PBEsol gives a (100)-oriented surface of TaCo<sub>2</sub>Al<sub>5</sub> [I4/mmm] (5.8 Å slab) an E<sub>vac</sub> − E<sub>F</sub> of 4.60 eV.

PBEsol predicts that the (100) surface of Fe5Ni7 [C2/m] (10.5 Å film) has an E<sub>vac</sub> − E<sub>F</sub> of 4.74 eV.

PBEsol predicts that a (110)-oriented surface of Ba<sub>3</sub>Au [Cmcm] (12.6 Å slab) has an E<sub>vac</sub> − E<sub>F</sub> of 2.45 eV.

MS1 predicts that a (100)-oriented surface of Nb<sub>2</sub>Al<sub>3</sub> [C2/m] (6.9 Å slab) (remark: doubtful) has an E<sub>vac</sub> − E<sub>F</sub> of 4.00 eV.

vdW-DF-cx predicts that the (110) surface of Ru2PtCuAl2 [P4/mmm] (4.3 Å film) has an E<sub>vac</sub> − E<sub>F</sub> of 4.53 eV.

HSE06 predicts that a (100)-oriented surface of Ni<sub>2</sub>InSn<sub>2</sub> [Pmmn] (6.6 Å slab) has an E<sub>vac</sub> − E<sub>F</sub> of 4.51 eV.

HSE06 predicts that a (110) film of MgScRhPd (about 11 Å thick) has an E<sub>vac</sub> − E<sub>F</sub> of 4.01 eV.

LDA predicts that a (100)-oriented surface of Sr<sub>2</sub>AuCu [P2<sub>1</sub>/m] (11.5 Å slab) has an E<sub>vac</sub> − E<sub>F</sub> of 3.13 eV.

PBEsol predicts that a (001)-oriented surface of A15 Fe [Pm-3n] (7.2 Å slab) has an E<sub>vac</sub> − E<sub>F</sub> of 4.07 eV. Measurements on Fe (Im-3m) find a work function of 4.67 eV ((001) face).

HSE06 gives a (100)-oriented surface of Sc<sub>4</sub>GeS<sub>3</sub> [I4/mmm] (10.5 Å slab) (remark: doubtful) an E<sub>vac</sub> − E<sub>F</sub> of 3.03 eV.

r2SCAN gives a (001)-oriented surface of HfW<sub>2</sub>TiO<sub>8</sub> [Immm] (10.3 Å slab) an E<sub>vac</sub> − E<sub>F</sub> of 4.90 eV.

r2SCAN predicts that a thin film exposing the (010) face of Fe<sub>2</sub>CoPt<sub>3</sub> (film thickness ca. 11 Å, Miller indices {110} in the underlying tetragonal lattice, Ru substitution at the outermost Fe positions) has an E<sub>vac</sub> − E<sub>F</sub> of 5.00 eV.

MGGAC predicts that a (10-10)-oriented surface of La<sub>2</sub>Ir [P-3m1] (14.6 Å slab) has an E<sub>vac</sub> − E<sub>F</sub> of 2.54 eV.

vdW-DF-cx predicts that a (100)-oriented surface of CuSbSe [Pmn2<sub>1</sub>] (7.7 Å slab) has an E<sub>vac</sub> − E<sub>F</sub> of 4.58 eV.

HSE06 gives a (110)-oriented surface of Y<sub>5</sub>Bi<sub>4</sub>S [I4/m] (6.8 Å slab) an E<sub>vac</sub> − E<sub>F</sub> of 3.77 eV.

r2SCAN gives a (11-20)-oriented surface of CoWP<sub>2</sub> [P6<sub>3</sub>/mmc] (6.5 Å slab) an E<sub>vac</sub> − E<sub>F</sub> of 5.09 eV.

v2-sregTM gives a (001)-oriented surface of Zn<sub>3</sub>In [Cmcm] (8.4 Å slab) an E<sub>vac</sub> − E<sub>F</sub> of 4.41 eV.

r2SCAN gives a (11-20)-oriented surface of Hf<sub>6</sub>CN<sub>2</sub> [P-31m] (5.6 Å slab) an E<sub>vac</sub> − E<sub>F</sub> of 3.39 eV.

rev-vdW-DF2 predicts that a (101)-oriented surface of VRh [P4/mmm] (4.3 Å slab) (remark: doubtful: the cells may differ in a second way, such as a distortion that only some of them made, so their differences needn't come from the stated change) has an E<sub>vac</sub> − E<sub>F</sub> of 4.98 eV.

r2SCAN predicts that a (100)-oriented surface of Y<sub>2</sub>GaSi<sub>2</sub> [Immm] (6.0 Å slab) has an E<sub>vac</sub> − E<sub>F</sub> of 3.48 eV.

HSE06 predicts that a thin film exposing the (110) face of Au<sub>5</sub>CuBi<sub>4</sub> (around 12 angstroms thick, outermost bismuth swapped out for arsenic) has an E<sub>vac</sub> − E<sub>F</sub> of 4.71 eV.

r2SCAN+D3(BJ)+SOC gives a (001)-oriented surface of Au<sub>3</sub>In<sub>2</sub>Bi<sub>2</sub> [C2/m] (17.2 Å slab) an E<sub>vac</sub> − E<sub>F</sub> of 3.99 eV.

r2SCAN predicts that the (001) surface of Zr8Si [I4/mmm] (6.3 Å film) has an E<sub>vac</sub> − E<sub>F</sub> of 3.63 eV.

PBEsol+SOC predicts that a thin film exposing the (100) face of Ir<sub>4</sub>Al (slab thickness ca. 9 Å, Miller indices {310} in the underlying cubic lattice, Co substitution at the outermost Ir positions) has an E<sub>vac</sub> − E<sub>F</sub> of 4.70 eV.

r2SCAN predicts that a (110)-oriented surface of Ti<sub>2</sub>NbIn [P4/mmm] (7.1 Å slab) has an E<sub>vac</sub> − E<sub>F</sub> of 4.41 eV.

rVV10 predicts that a 2D form of PuI<sub>3</sub> [Cmcm] (thickness 1 layer) (remark: doubtful) has an E<sub>vac</sub> − E<sub>F</sub> of 5.48 eV.

HSE06 predicts that the (110) surface of ScAgZnAl [F-43m] (9.1 Å film) has an E<sub>vac</sub> − E<sub>F</sub> of 4.17 eV.

r2SCAN gives the (10-10) surface of Zr2Co3Al [P63/mmc] (4.4 Å film) an E<sub>vac</sub> − E<sub>F</sub> of 3.53 eV.

HSE06 gives a (0001)-oriented surface of Sr<sub>3</sub>IrN<sub>3</sub> [P6<sub>3</sub>/m] (5.2 Å slab) an E<sub>vac</sub> − E<sub>F</sub> of 2.68 eV.

PBEsol+SOC predicts that a (0001)-oriented surface of Co<sub>2</sub>Pt<sub>3</sub>Ni [P-3m1] (6.4 Å slab) has an E<sub>vac</sub> − E<sub>F</sub> of 5.24 eV.

HSE06 gives a (010)-oriented surface of WMoIrAg [Pmm2] (6.7 Å slab) an E<sub>vac</sub> − E<sub>F</sub> of 5.00 eV.

r2SCAN+SOC predicts that a (100)-oriented surface of CaTi<sub>2</sub>Ga<sub>4</sub> [I4/mmm] (6.8 Å slab) has an E<sub>vac</sub> − E<sub>F</sub> of 4.52 eV.